Calculated properties

With r2SCAN+rVV10 with independent particles and HSE06's gap, at long wavelengths, we obtain for ordered GeSe₀.₅S₀.₅ [Pmn2₁] (gap: HSE06, wavelength: 589, thickness: 500) an index of refraction n(λ → ∞) at the independent-particle level of 3.38 and an independent-particle birefringence Δn in the long-wavelength limit of 0.062.
Calculations on TiCoAuIn [P4/nmm] with r²SCAN yield a net spin moment of 0.00 Bohr magnetons per atom.
With r2SCAN+rVV10, we obtain for the actinium bromide AcBr₃ [P6₃/m] an atomic volume of 33.3 Å³ per atom. Measurements on it find a volume of 33.06 Å³/atom (diffraction).
Calculations on MgRuBr4 [Fdd2] with r2SCAN+rVV10 yield a formation energy per atom of -0.88 eV per atom.
Calculations on IrSi3P3 [Cm] with G0W0 from r2SCAN (with r2SCAN's spin-orbit coupling added) yield a calculated minimum direct gap minus fundamental gap from G0W0 with spin-orbit coupling of 0.58 eV.
With r2SCAN+D3, we obtain for MgF2·4H2O [I4/m] a net spin moment of 0.00 Bohr magnetons per atom.
Calculations on the potassium lanthanum antimonide K₃La₃Sb₄ [I4̄3d] with r2SCAN+rVV10 yield a formation energy per atom of -0.67 eV per atom.
Calculations on the lanthanum gold oxide LaAuO₂ [Pnnm] with r²SCAN yield a formation energy per atom of -2.24 eV per atom.
With r²SCAN, we obtain for MnNa₂SiSe₄ [I4̄] an atomic volume of 26.5 Å³ per atom.
With HSE, we obtain for Li3B2O4F [P-1] a calculated band gap of 7.32 eV.
Calculations on the rubidium cobalt iron oxide Rb₂CoFeO₄ [Pc] with r2SCAN+U yield a ρ of 4.31 g/cc and a formation energy with respect to competing phases of 5 meV/atom.
With GGA-PBE, we obtain for LiZnMn2Se4 [I-4] an atomic volume of 23.8 Å³ per atom.
With r²SCAN, we obtain for LiCaSb [P63mc] an atomic volume of 24.7 Å³ per atom.
With r²SCAN, we obtain for the yttrium platinum arsenide YPtAs [P6₃/mmc] a ρ of 9.84 g/cc, a formation energy with respect to competing phases of -28 meV/atom, a crystal binding energy relative to isolated atoms of 5.60 eV per atom and a total DOS at the Fermi energy of 0.233 per eV per atom.
With HSE, we obtain for K₂C₂O₅ [P2₁] a calculated lowest direct bandgap of 7.00 eV.
Calculations on intermetallic Mo₇Mn [Im3̄m] with r²SCAN yield a formation energy per atom of 0.05 eV per atom.
With r²SCAN, we obtain for CrNiB [Cmcm] (no spin) a ρ of 7.48 g/cc, a crystal binding energy relative to isolated atoms of 4.98 eV per atom and a total DOS at the Fermi energy of 0.77 per eV per atom.
With r2SCAN+rVV10, we obtain for Rb₃I₂Br [Immm] an atomic volume of 45.8 Å³ per atom.
With GGA-PBE, we obtain for the neptunium ruthenium silicide NpRu₂Si₂ [I4/mmm] a formation energy per atom of -0.60 eV per atom.
With r²SCAN, we obtain for SrAg₃P₂O₈ [C2/m] an atomic volume of 13.0 Å³ per atom.
Calculations on Ac2NiCoO6 [R-3] with r²SCAN yield a formation energy per atom of -2.52 eV per atom.
Calculations on K₃CoO₄ [Pmma] with HSE yield a net spin moment of 0.25 Bohr magnetons per atom.
With r²SCAN, we obtain for intermetallic Ba₂Mg₁₅Al₂ [R3̄m] a calculated band gap of 0.00 eV.
With r²SCAN, we obtain for the manganese boride MnB₄ [Pnnm] a net spin moment of 0.00 Bohr magnetons per atom.